Simulation summary

BaPdH2 in P4/mmm by anisotropic Eliashberg theory in PBEsol → superconducting critical temperature T_c (anisotropic Migdal–Eliashberg) 1.3 K
AgInSe2 in R-3m by anisotropic Eliashberg theory in PBEsol → superconducting critical temperature T_c (anisotropic Migdal–Eliashberg) 4.7 K
intermetallic SrCd in Pm3̄m by anisotropic Eliashberg theory in PBEsol → superconducting critical temperature T_c (anisotropic Migdal–Eliashberg) 0.0 K
Ca2N in R-3m by anisotropic Eliashberg theory in PBEsol → superconducting critical temperature T_c (anisotropic Migdal–Eliashberg) 0.0 K
lutetium sulfide (Lu₃S₄) in I4/mmm by anisotropic Eliashberg theory in PBEsol → superconducting critical temperature T_c (anisotropic Migdal–Eliashberg) 0.0 K
L10 PtHg by anisotropic Eliashberg theory in PBEsol → superconducting critical temperature T_c (anisotropic Migdal–Eliashberg) 0.0 K
Zr₂CO in R3̄m by anisotropic Eliashberg theory in PBEsol → superconducting critical temperature T_c (anisotropic Migdal–Eliashberg) 1.6 K
scandium aluminum oxide (Sc₃AlO) in Pm3̄m by anisotropic Eliashberg theory in PBEsol → superconducting critical temperature T_c (anisotropic Migdal–Eliashberg) 0.2 K
intermetallic Li₅Bi₆ in Immm by anisotropic Eliashberg theory in PBEsol → superconducting critical temperature T_c (anisotropic Migdal–Eliashberg) 2.3 K
intermetallic MoPd₄Pt₄ in I4/mmm by anisotropic Eliashberg theory in PBEsol → superconducting critical temperature T_c (anisotropic Migdal–Eliashberg) 0.0 K
intermetallic HfTaMo in Imma by anisotropic Eliashberg theory in PBEsol → superconducting critical temperature T_c (anisotropic Migdal–Eliashberg) 0.7 K
intermetallic LiCu₂Al in Fm3̄m by anisotropic Eliashberg theory in PBEsol → superconducting critical temperature T_c (anisotropic Migdal–Eliashberg) 0.0 K
intermetallic Lu₂Au₃ in I4/mmm by anisotropic Eliashberg theory in PBEsol → superconducting critical temperature T_c (anisotropic Migdal–Eliashberg) 0.0 K
intermetallic Nb₆ReRh in Pm3̄ by anisotropic Eliashberg theory in PBEsol → superconducting critical temperature T_c (anisotropic Migdal–Eliashberg) 4.5 K
intermetallic LiRu₂Rh₂ in R3̄m by anisotropic Eliashberg theory in PBEsol → superconducting critical temperature T_c (anisotropic Migdal–Eliashberg) 0.0 K
intermetallic NaSrAu₄ in F4̄3m by anisotropic Eliashberg theory in PBEsol → superconducting critical temperature T_c (anisotropic Migdal–Eliashberg) 0.0 K
strontium platinum nitride (SrPtN) in P4₂/mmc by anisotropic Eliashberg theory in PBEsol → superconducting critical temperature T_c (anisotropic Migdal–Eliashberg) 0.0 K
barium iridium phosphide (BaIr₂P₂) in I4/mmm by anisotropic Eliashberg theory in PBEsol → superconducting critical temperature T_c (anisotropic Migdal–Eliashberg) 2.0 K [experimental value: superconducting temperature = 2.1 K (by resistivity and magnetisation, on a polycrystal)]
magnesium cobalt hydride (Mg₂CoH₆) in Fm3̄m by anisotropic Eliashberg theory in PBEsol → superconducting critical temperature T_c (anisotropic Migdal–Eliashberg) 18.4 K
MgSn₃SbTe₃ in Pm3̄m by anisotropic Eliashberg theory in PBEsol → superconducting critical temperature T_c (anisotropic Migdal–Eliashberg) 0.2 K
intermetallic CoRuAl₂ in Fm3̄m by anisotropic Eliashberg theory in PBEsol → superconducting critical temperature T_c (anisotropic Migdal–Eliashberg) 0.0 K
intermetallic Ru₂ZrGa in Fm3̄m by anisotropic Eliashberg theory in PBEsol → superconducting critical temperature T_c (anisotropic Migdal–Eliashberg) 0.8 K
intermetallic SrTl₂ in P6₃/mmc by anisotropic Eliashberg theory in PBEsol → superconducting critical temperature T_c (anisotropic Migdal–Eliashberg) 0.0 K
Nb₂GeH₂ in I4/mmm by anisotropic Eliashberg theory in PBEsol → superconducting critical temperature T_c (anisotropic Migdal–Eliashberg) 4.9 K